DFT results

21R-SiC in R3m, +1.5% biaxial strain in the (11-20) plane / EDIP (force field) / mean atomic volume: 10.6 Å3/atom [expt.: unstrained SiC (P3m1): volume 10.34 Å³/atom (diffraction)]
VTiGe₄ in F222, no. 22, -1.6% uniaxial strain along [100] / PET-MAD-S 1.6 (machine-learned potential) / mean atomic volume: 14.9 Å3/atom
AlB2-type TaB2 in P6/mmm, at 4 GPa / DFT (PBE) / mean atomic volume: 9.1 Å3/atom [expt.: TaB2 (P6/mmm) at ambient pressure: volume 8.81 Å³/atom (diffraction)]
Bi4O4TeSe in Cmmm, -1% uniaxial strain along [010] / MACE-MPA-0 (machine-learned potential) / mean atomic volume: 19.8 Å3/atom